C5H7Cl2N5 (Pnma): theory against experiment

Volume: lab: 10.73 Å³/atom (150 K, diffraction) | calculated: r2SCAN+D3(BJ)+SOC 10.61 Å³/atom; SevenNet-0+D3(BJ) (machine-learned potential) 10.74 Å³/atom; HSE06+D3 10.8 Å³/atom; rVV10 10.66 Å³/atom; r2SCAN+D3(BJ) 10.6 Å³/atom; r2SCAN+rVV10 10.49 Å³/atom